First-principles data

CsF₆GeNa (F4̄3m) was studied in DFT (r2SCAN), where its total magnetic moment per atom equals 0.00 μB per atom.

Within r²SCAN+rVV10, I₇NbSc (C2/m) is found to have a theoretical density of 5.18 g/cc and a cohesive energy of 3.28 eV per atom.

GaGeNa₃O₅ (P2₁/c) was studied in r²SCANh, where its total magnetic moment per atom equals 0.00 μB per atom.

Within DFT (r2SCAN), B₂CaRh₃ (P6/mmm) is found to have a modulus of elasticity in shear of 111.9 GPa and an elastic modulus of 284 GPa.

AsB₂RuZr₄ (I4/mcm) was studied in DFT (r2SCAN) (remark: the magnetic order is undecided), where its maximum on-site magnetic moment equals 0.37 Bohr magnetons, its volume magnetization μ_0M equals 0.00 T, its unsigned degree of spin polarisation at E_F equals 0.0 % and its energy gain of the FM state over the most stable alternative spin configuration equals -2.9 meV per magnetic atom.

Within DFT (PBE), CsO₃V (Pbcm) is found to have a V/N of 22.9 A^3/atom. Experimentally, it has a volume of 19.11 Å³/atom (diffraction).

Within DFT (r2SCAN), BaH₄N₂ (C2/m) is found to have an E_form of -0.60 eV per atom. Experiment gives BaH4N2 (Cc) a formation enthalpy of -78.9 kcal/mol (298 K).

Ce4Ni15Al5 (Amm2) was studied in DFT (r2SCAN) (remark: the magnetic order is undecided), where its maximum on-site magnetic moment equals 0.49 Bohr magnetons, its volume magnetization μ_0M equals 0.02 T, its unsigned degree of spin polarisation at E_F equals 10 % and its energy gain of the FM state over the most stable alternative spin configuration equals 0.0 meV per magnetic atom.

Within DFT (PBE), GdZnSi (P63/mmc) is found to have a theoretical density of 6.88 g/cc, an energy relative to competing phases of 6 meV/atom, a cohesive energy of 3.75 eV per atom and a density of states at the Fermi energy of 0.64 per eV per atom.

Within r²SCAN+rVV10, Li2Zr6Ru3Cl6 (R-3) is found to have an E_form of -1.21 eV per atom.

Within DFT (r2SCAN), K₂NiP₂ (Cmcm) is found to have an E_form of -0.37 eV per atom.

Cl₄CsOU (P4/m) was studied in DFT (r2SCAN), where its total magnetic moment per atom equals 0.00 μB per atom.